First-principles data

compound; symmetry; system; observed; functional; remark; result
NaAlSi; P4/nmm; -2% equibiaxial strain in (001); unstrained NaAlSi (P4/nmm): band gap 0 eV (a metal, no gap); DFT (PBE); -; calculated E_g 0.00 eV
rock salt LiBr; -; -; Poisson's ratio 0.256 (298 K, isotropic value quoted from compiled elastic data), longitudinal speed of sound 3.622 km/s (NaCl structure, polycrystal, derived from elastic constants and density, VRH average), transverse speed of sound 2.083 km/s (rock salt, 295 K, Hill average of single-crystal elastic constants, ultrasonic pulse), Debye temperature 340 K (from measurements near half the Debye temperature); DFT (PBE); -; "Hill-averaged Poisson ratio 0.240; v_L (polycrystal) 3.709 km s⁻¹; shear sound speed (polycrystalline) 2.169 km s⁻¹; Debye temperature Θ_D from the average sound velocity 260.0 K"
ZrNb2C3; P-3m1; -; -; DFT (r2SCAN); -; atomic volume 11.8 Å³/atom
W; -; -; electron–phonon coupling constant 0.28 (by McMillan's formula); DFT (PBEsol); -; "EPC constant λ 0.299; electron mean free path (EMFP) at 300 K 17.08 nm"
fluorite CdF2; Fm-3m; at a pressure of 12 GPa; CdF2 (Fm-3m) at ambient pressure: smallest direct gap 8.4 eV; PBE0@PBE; -; calculated direct band gap 6.587 eV
ordered Hf0.25Zr0.25Ti0.5N; Cmmm; -; -; DFT (PBEsol); -; formation energy per atom -1.86 eV atom⁻¹
alpha-quartz SiO2; P3121; -; thermal conductivity 7.6 W/(m K) (quartz, 293 K), thermal conductivity 0.0621 W/(cm K), or 6.21 W/(m K) (α-quartz, single crystal, in the basal plane, 300 K), thermal conductivity 10.7 W/(m K) (α-quartz, single crystal, along c, 323 K); PET-MAD-S 1.6 (machine-learned potential); -; "mean κ_lat (T = 300 K) 6.188 W m-1 K-1; phonon thermal conductivity perpendicular to the c-axis at 300 K 4.761 W m-1 K-1; c-axis lattice thermal conductivity at 300 K 9.042 W m-1 K-1; orientation-averaged phonon thermal conductivity at 300 K for isotopically pure material 6.202 W m-1 K-1"
ordered CuBr0.25Cl0.75; P-43m; -; -; PBE+SOC; doubtful: it includes the strain energy of another functional's geometry; formation energy referenced to the F-43m phases of CuBr and CuCl 2.295 meV/atom
InAl2N3; I-4m2; -; -; DFT (PBEsol); -; "minimum optical phonon frequency ω_min at the Γ point (imaginary modes negative) 156.6 1/cm; mean κ_lat (T = 300 K) 90.07 W m-1 K-1; phonon thermal conductivity perpendicular to the c-axis at 300 K 110.0 W m-1 K-1; orientation-averaged phonon thermal conductivity at 300 K for isotopically pure material 90.64 W m-1 K-1"
anti-CdI2-type Ag2F; -; +2% [1-100] uniaxial strain, lateral dimensions fixed; -; DFT (PBEsol); without LO-TO splitting; ω_max(Γ) 244 1/cm
LiI; Fm-3m; -; Poisson's ratio 0.262 (NaCl structure, polycrystal, 298 K, Voigt-Reuss-Hill average of single-crystal constants, from single-crystal elastic constants), longitudinal speed of sound 2.844 km/s (NaCl structure, polycrystal, derived from elastic constants and density, VRH average), transverse speed of sound 1.609 km/s (NaCl structure, polycrystal, derived from elastic constants and density, VRH average), Debye temperature 178 K (rocksalt, from elastic constants, low-temperature limit); DFT (PBE); -; "Hill-averaged Poisson ratio 0.241; v_L (polycrystal) 2.991 km s⁻¹; shear sound speed (polycrystalline) 1.748 km s⁻¹; Debye temperature Θ_D from the average sound velocity 191.8 K"
fluorite-type NbH2; -; under uniaxial strain of -2.4% in the [001] direction; -; DFT (r2SCAN); -; "near-Fermi-level density of states (DOS, window half-width ≈ 0.2 eV) 0.321 states/eV per atom; average band velocity magnitude at E_F 5.603 10⁵ m/s; Drude ħω_p (rms average over x, y and z) 6.078 eV; ħω_p,ab 6.249 eV; intraband plasma frequency ω_p (E ∥ c) 5.721 eV; directionally averaged resistivity–mean free path product 8.134 10⁻¹⁶ Ω m²"
β1-Cu3Al; Fm-3m; at a pressure of 5 GPa; -; EAM (force field); -; atomic volume 11.0 Å³/atom
D019 Ti3Sn; -; -; -; rev-vdW-DF2; doubtful: it includes the strain energy of another functional's geometry; formation energy per atom -0.32 eV atom⁻¹
NbWAl6; Cmmm; -; -; PET-OMat-S (machine-learned potential); without LO-TO splitting; ω_max(Γ) 404 1/cm
2H-SiC; P63mc; +3% equibiaxial strain in (0001); "unstrained SiC (2H wurtzite, P63mc): density 3.2 g/cm³ (single crystal, X-ray density, X-ray diffraction); unstrained SiC (2H, P63mc): a = 3.08 Å (approximate value)"; DFT (PBEsol); -; "lattice parameter along the a axis 3.168 angstrom; cell length c 5.019 angstrom; density ρ 3.052 g/cm3; mean nearest-neighbour distance 1.904 angstrom; shortest Si nearest-neighbour distance 1.904 angstrom; longest Si bond length in the first coordination shell 1.927 angstrom"